DFT results

Q: What does GGA-PBE give for the (11-20) surface of Cd2SSe [P3m1] (8.6 Å film)?
A: The E_vac − E_CBM is 4.30 eV.

Q: What does PET-OMat-S (machine-learned potential) give for Se substituting for N (next to 4 Hf and 2 Zr) in Hf3Zr3C2N2 [P1] (1 in 6)?
A: The substitution energy E_sub is 3.22 eV.

Task: estimate the GGA-PBEsol result for the (110) surface of Ti2AgCu [P4mm] (4.5 Å film).
Answer: surface formation energy 1.86 J m-2

Q: What does HSE06 give for H_O in RbSO2F [P2_1/m] (25% H substitution) (remark: doubtful)?
A: The theoretical largest energy gap near the Fermi level is 1.813 eV, the total magnetization of the cell is 0.333 μB and the highest spin moment of any atom is 0.080 μB.

Q: What does r²SCAN give for a neutral Ge vacancy (site 3 of 3) in SiGe3N4O2 [P1] (30-atom cell, from the pure elements) (remark: doubtful: it includes the strain energy of another functional's geometry)?
A: The defect formation enthalpy ΔH_f is 9.90 eV.

Q: What does GGA-PBEsol give for the NiAs-type VP(10-10) surface (10.7-Å-thick slab)?
A: The N(E) within ~0.2 eV of E_F is 0.862 states/eV per atom.

Task: estimate the GGA-PBE result for the TiMoAl6(010) surface [C2/m] (5.7-Å-thick slab).
Answer: ⟨d_NN⟩ 2.666 Å, extent of the slab's atomic coordinates along the surface normal 3.931 Å and minimum atomic pair distance r_min 2.586 Å

Task: estimate the GGA-PBEsol result for As_Ga^0 in In2GaAs3 [I-4m2] (30-atom simulation cell).
Answer: mean radial displacement of the defect's first coordination shell (positive outward) 0.119 Å and largest displacement of a host atom 0.124 Å

Q: What does TASK give for V_Ga^0 (next to 1 Ga and 3 P) in Ga4P3As [R-3m] (32-atom simulation cell) (remark: doubtful: the moment doesn't fit the electron count, so bands are partly filled on this k-mesh)?
A: The total magnetization of the cell is 0.556 μB and the highest spin moment of any atom is 0.065 μB.

Q: What does GGA-PBEsol give for Ta_Sn in SnSiO4 [P2_1] (1 out of 4)?
A: The total magnetization of the cell is 0.925 μB and the highest spin moment of any atom is 0.254 μB.

Task: estimate the PBE+D3(BJ) result for V_W^0 (site 1 of 3) in W3MoSe8 [Pmm2] (24-atom simulation cell) (remark: doubtful: the moment doesn't fit the electron count, so bands are partly filled on this k-mesh).
Answer: total magnetization of the cell 0.750 μB and highest spin moment of any atom 0.107 μB

Task: estimate the GGA-PBE result for the TiTa(100) surface [Cmmm] (8.1-Å-thick slab) (remark: doubtful: it includes the strain energy of another functional's geometry).
Answer: surface formation energy 1.98 J m-2

When the (110) surface of ZnS (F-43m) is measured, the ionisation energy is 7.5 eV ((110) face, photoemission).
Q: What does HSE06@PBE give for the zinc-blende ZnS(110) surface (5.7-Å-thick slab)?
A: The ionisation energy is 6.82 eV.

Task: estimate the optB88-vdW result for a neutral C interstitial in rock-salt ScN [Fm-3m] (54-atom cell).
Answer: total magnetization of the cell 0.001 μB and highest spin moment of any atom 0.000 μB

Q: What does PBE+D3(BJ) give for WMo3Se8 [P-6m2]?
A: The unit-cell parameter a is 3.279 Å and the cell parameter along the c axis is 25.48 Å.

Q: What does GGA-PBEsol give for SnGeSi [C2/m]?
A: The unit-cell parameter a is 13.79 Å, the b is 4.118 Å, the cell parameter along the c axis is 5.892 Å, the crystallographic density D_x is 4.809 g/cc, the ⟨d_NN⟩ is 2.463 Å and the lattice angle β of the conventional cell is 115.1 deg.

Experiment gives AgCuS (room-temperature orthorhombic (beta), Cmc21) a band gap of 0.9 eV (optical diffuse reflectance).
Q: What does vdW-DF2 give for AgCuS [Pnma]?
A: The theoretical largest energy gap near the Fermi level is 0.644 eV and the theoretical E_LUMO − E_HOMO is 0.644 eV.

Q: What does LDA give for the InAl5(010) surface [C2/m] (13.6-Å-thick slab)?
A: The electron work function is 4.28 eV.

Task: estimate the PBE+D3 result for the NaZnP(100) surface [P4/nmm] (10.0-Å-thick slab).
Answer: theoretical energy gap 0.67 eV

Task: estimate the GGA-PBEsol result for Cu8O2SeS [F-43m].
Answer: Δn (n_e − n_o) 0.000

When BaCeO3 (Pnma) is measured, the optical gap is 3.1 eV (powder, onset of absorption edge, air-annealed, optical transmission).
Task: estimate the GGA-PBEsol result for BaCeO3 [Pnma].
Answer: theoretical E_g^dir 2.225 eV

Q: What does GGA-PBEsol give for the GaSb(110) surface (6.5-Å-thick slab)?
A: The surface formation energy is 0.59 J m-2.

Q: What does PET-MAD-S 1.6 (machine-learned potential) give for N_As^0 (next to 4 In) in In2GaNAs2 [P3m1] (24-atom cell, μ_i = μ_i(pure element))?
A: The defect formation enthalpy ΔH_f is 0.61 eV.

Q: What does GGA-PBEsol give for Ru_Ta in TaNbO5 [Pm] (at a (001) biaxial strain of +2.4% (ordered structure's axes), site fraction 1/4)?
A: The unit-cell parameter a is 3.930 Å, the b is 3.945 Å, the cell parameter along the c axis is 6.656 Å, the average nearest-neighbor distance at the 6-coordinate dopant site is 1.954 Å and the volume change per atom is -0.815 %.

Q: What does PBE0@PBE give for a two-dimensional crystal of BiSbTe3 [C2/m] (1 layer thick)?
A: The ionisation energy is 5.63 eV.

Task: estimate the GGA-PBEsol result for the Ti2Mo5(001) surface [C2/m] (13.9-Å-thick slab).
Answer: surface formation energy 3.38 J m-2

Task: estimate the PBE+D3(BJ) result for a two-dimensional crystal of Ni2PClBr2 [Pmm2] (1 layer thick).
Answer: N(E) within ~0.2 eV of E_F 0.376 states/eV per atom, degree of spin polarisation around E_F 1.76 % and highest spin moment of any atom 0.773 μB

Q: What does GGA-PBEsol give for cubic MoO3 (remark: doubtful)?
A: The N(E) within ~0.4 eV of E_F is 0.193 states/eV per atom.

Task: estimate the LDA result for FeGaF5 [C2/m].
Answer: highest spin moment of any atom 3.606 μB

As measured, Y2O3 (Ia-3) has a volume of 14.87 Å³/atom (diffraction).
Task: estimate the LDA result for A-type Y2O3.
Answer: average volume per atom 12.8 Å³/atom

Q: What does EAM (force field) give for the (110) surface of tetrataenite (FeNi) (8.7-Å-thick slab)?
A: The surface formation energy is 1.90 J m-2.

Q: What does GGA-PBE give for the (100) surface of Fe5Ni [Cmmm] (6.0 Å film)?
A: The surface formation energy is 2.27 J m-2.